Simulation summary

At the HSE06@PBE level, trigonal AgLiClBr (P3m1, No. 156) shows a calculated band gap of 3.4 eV.
At the DFT-PBE level, tetragonal manganese dioxide (P4$_{2}$nm, No. 102) shows an electron effective mass of 1.37 m_e.
According to PET-OMat-S (machine-learned potential), a two-dimensional structure of molybdenum disulfide (uniaxial Δa/a$_{0}$ = +0.75%, with a the shortest lattice vector) (remark: without LO-TO splitting) has a highest zone-center phonon of 459 cm-1.
According to DFT-r2SCAN, orthorhombic RuCS (Pmn2$_{1}$, No. 31) has a density of states within about 0.2 eV of the Fermi level of 0.201 states/eV per atom.
At the DFT-PBE level, orthorhombic ordered Sn$_{0.25}$Si$_{0.75}$C (Amm2, No. 38) (uniaxial [100] strain of +1.6%) shows an electron effective mass of 0.30 m_e.
At the DFT (LDA) level, VSn2S6 (P-3m1) (-1.5% uniaxial strain along [0001]) shows a magnetic moment of 0.1 μB/atom.
At the DFT-PBE level, trigonal MnFe$_{2}$ (P$\bar{3}$m1, No. 164) ((10$\bar{1}$0)-plane biaxial strain: +1.5%, cell clamped out of plane) shows a density of states within about 0.2 eV of the Fermi level of 1.224 states/eV per atom, a mean Fermi velocity of 2.704 10⁵ m/s, a spin polarisation near the Fermi level of 54.60 %, a largest spin moment on one atom of 2.139 μB, an energy relative to the unstrained cell of 7.776 meV/atom and a mean in-plane stress, positive in tension of 7.254 GPa.
According to PBE+D3(BJ), zinc-blende ZnO has a shear modulus (Hill average) of 37.05 GPa, a Young's modulus (Hill average) of 101.9 GPa, an elastic constant C11 of 159.5 GPa, an elastic constant C12 of 123.6 GPa and an elastic constant C44 of 59.95 GPa. As measured, ZnO (P63mc) has a Young's modulus of 125 GPa (ceramic, approximate, extrapolated to zero porosity, ultrasonic velocity). As measured, ZnO (zincite, P63mc) has a shear modulus of 46.8 GPa (single crystal, 298 K).
At the DFT-r2SCAN level, orthorhombic tantalum pentoxide (Pmmn, No. 59) shows a volume of 14 Å³/atom. When Ta2O5 (Pmmm) is measured, the volume is 12.73 Å³/atom (diffraction).
At the DFT-HSE06 level, cubic Ba$_{2}$NdPaO$_{6}$ (Fm$\bar{3}$m, No. 225) shows a calculated band gap of 4.5 eV.
At the DFT-r2SCAN level, orthorhombic AuSi$_{2}$N$_{3}$ (Cmc2$_{1}$, No. 36) (-1.2% (100) biaxial strain) shows a longest distance from Si to its first shell of neighbours of 1.771 Å and a strain normal to the (100) plane of 0.689 %.
According to SevenNet-l3i5 (machine-learned potential), tetragonal Mg$_{2}$LaTaO$_{6}$ (P4/mmm, No. 123) has a lowest optical phonon at the zone centre (negative if imaginary) of -314.6 cm⁻¹.